DFT results

Crystal, Space group, System, Functional, Remark, Result, experiment
Fe(001) surface, Fd-3m, thickness t = 6.1 Å, GGA-PBE, -, density of electronic states g(E) within roughly 0.2 eV on either side of the Fermi level 1.109 states/eV per atom; spin polarization ratio near the Fermi energy -26.04 %; maximum atom-resolved spin moment 2.928 μB, -
Heusler TiCo2Sn(110) surface, -, thickness t = 6.5 Å, LDA, -, magnetization M 0.01 μ_B/atom, -
Sb4AsTe4Br, Cm, "2D form, 1 layer thick", HSE, -, calculated E_gap 1.08 eV, -
HfSSe, P3m1, "chlorine substituting for selenium (ClSe), site fraction 1/9", r2SCAN+D3(BJ), -, unit-cell edge length a 3.661 Å; lattice constant c 6.053 Å; mean dopant-site bond length (CN = 3) 2.674 Å; ΔV_atom/V_atom -0.816 %, -
CoNiSi4 (cobalt nickel silicide), R-3m, "neutral antisite cobalt on the nickel sublattice (CoNi), supercell size: 24 atoms, reference: pure elements", GGA-PBEsol, -, formation enthalpy -0.34 eV, -
MgZrN2 (magnesium zirconium nitride), R-3m, "(11-20) slab, thickness t = 8.0 Å", GGA-PBEsol, doubtful: it includes the strain energy of another functional's geometry, specific surface energy 2.85 J/m², -
wurtzite AlP, -, -, GGA-PBEsol, -, unit-cell edge length a 3.862 Å; lattice constant c 6.339 Å; density 2.351 g cm⁻³; avg. NN distance rNN 2.367 Å; average distance from P to its 4 nearest neighbors 2.369 Å, AlP (F-43m): density = 2.42 g/cm³
orthorhombic Bi2Se3, Pnma, "(100) surface, 17.5 Å film", optB86b-vdW, -, ionization potential 5.51 eV, -
chalcopyrite AgGaSe2, I-42d, "sulfur substituting for selenium (SSe), site fraction 1/16", HSE06@PBE, -, calculated maximum bandgap in the neighbourhood of the Fermi energy 1.136 eV; calculated ε(lowest unoccupied) − ε(highest occupied) 1.136 eV, "undoped AgGaSe2 (chalcopyrite, I-42d): band gap = 1.74 eV (direct)"
α-Hf(10-10) surface, -, thickness t = 8.2 Å, GGA-PBE, -, work function φ 3.93 eV, "Hf (P63/mmc): work function = 3.53 eV (Richardson plot, bulk metal, thermionic emission)"
cubic LiI, -, -, HSE06@PBE, -, calculated direct band gap 5.460 eV, band gap = 5.9 eV
willemite-II Si3N4, -, "antimony substituting for silicon (SbSi), 8.33% Sb substitution", GGA-PBE, "doubtful: the moment doesn't fit the electron count, so bands are partly filled on this k-mesh", total magnetic moment per cell 0.891 μB; maximum atom-resolved spin moment 0.110 μB, -
TiMoTe2Se2, -, 2D form, GGA-PBE, -, CBM depth below vacuum 4.98 eV, -
BN(110) surface, F-43m, thickness t = 12.8 Å, GGA-PBEsol, doubtful: it includes the strain energy of another functional's geometry, specific surface energy 3.13 J/m², -
KO3Br(11-20) surface, R3m, thickness t = 14.8 Å, HSE, -, ionization potential 7.43 eV, -
Ga2AlSb3 (gallium aluminum antimonide), Imm2, "(100) slab, thickness t = 8.8 Å", GGA-PBE, -, avg. NN distance rNN 2.681 Å; extent of the slab's atomic coordinates along the surface normal 7.236 Å; minimum interatomic distance 2.668 Å, -
ilmenite-type ZnTiO3(11-20) surface, -, thickness t = 10.1 Å, GGA-PBEsol, -, ionization potential 7.03 eV, -
orthorhombic GeS, -, "2D form, N = 5 layers", HSE03, -, calculated E_gap 1.66 eV, "GeS (Pnma): band gap = 1.6 eV (nanostructure, 60 layers, absorption edge)"
IrCuAl4, R-3m, -, GGA-PBE, -, density of electronic states g(E) within roughly 0.4 eV on either side of the Fermi level 0.369 states/eV per atom, -
Si3Ge, P-4m2, -, GFN1-xTB (tight binding), -, atomic volume 22.6 Å³/atom, -
rutile-type CaBr2(001) surface, -, thickness t = 8.8 Å, HSE, -, ionization potential 7.38 eV, -
MgCd2PAs, P3m1, -, GGA-PBEsol, -, unit-cell edge length a 4.219 Å; lattice constant c 6.805 Å; density 5.620 g cm⁻³; avg. NN distance rNN 2.689 Å; minimum interatomic distance 2.624 Å, -
PdNiGeSi, P21/m, -, GGA-PBE, -, minimum interatomic distance 2.356 Å, -
AlSe (aluminum selenide), P-6m2, "phosphorus substituting for selenium (PSe) (site 2 of 2), site fraction 1/16", MACE-MPA-0+D3(BJ) (machine-learned potential), -, substitutional energy 1.26 eV, -
Pd2HgTe3 (palladium mercury telluride), P-3m1, -, PW91, -, atomic volume 25.5 Å³/atom, -
Ge3Si3C2(11-20) surface, P3m1, thickness t = 6.7 Å, GGA-PBEsol, -, avg. NN distance rNN 2.038 Å; extent of the slab's atomic coordinates along the surface normal 6.497 Å; minimum interatomic distance 1.819 Å, -
Pt2Al3 intermetallic, P-3m1, "(10-10) slab, thickness t = 14.6 Å", vdW-DF-cx, doubtful: it includes the strain energy of another functional's geometry, specific surface energy 2.24 J/m², -
Cs3K9Zn2Se8 (cesium potassium zinc selenide), Cm, -, GGA-PBE, -, E_form -1.06 eV per atom, -
PbSnO2 (lead tin oxide), R3m, "(11-20) slab, thickness t = 7.6 Å", LDA, -, specific surface energy -0.04 J/m², -
Ge2CO2, I-4m2, -, SevenNet-0+D3(BJ) (machine-learned potential), -, E_form -0.67 eV per atom, -
Ag2S, Cmcm, "(010) surface, 13.9 Å film", r²SCAN, -, CBM depth below vacuum 4.40 eV, Ag2S (P21/c): electron affinity = 3.66 eV
Ga6Te3Se2S, -, 2D form, GGA-PBE, -, maximum zone-centre vibrational frequency of the computational cell 280.8 cm-1, -